Formula	Symmetry	System	Theory	Remark	Highest optical phonon frequency at Γ [1/cm]	expt.
SrIn6Zn4	P-6m2	-	DFT (PBEsol)	without LO-TO splitting	159	-
KVN2	Fd-3m	-	PET-OMat-S+D3(BJ) (machine-learned potential)	without LO-TO splitting	1090	-
C10H12N2	P-1	-	PET-OMat-S+D3(BJ) (machine-learned potential)	doubtful: it relaxed to a cell whose proportions differ from the given one's by over 8%; without LO-TO splitting	3201	-
LiLuRhSb	F-43m	-	SevenNet-0 (machine-learned potential)	without LO-TO splitting	342	-
wurtzite ZnS	-	-1.5% biaxial strain in the (11-20) plane	DFT (PBEsol)	without LO-TO splitting	349	unstrained ZnS (F-43m): highest zone-centre phonon 276.9 cm⁻¹ (inelastic neutron scattering at room temperature)
Au3VS3Te	R3m	-	r2SCAN meta-GGA	without LO-TO splitting	387	-
ZrSHCl	R3m	-	rVV10	without LO-TO splitting	1296	-
bromoform (CHBr3)	P6_3	at 3 GPa	SevenNet-l3i5+D3(BJ) (machine-learned potential)	without LO-TO splitting	3137	-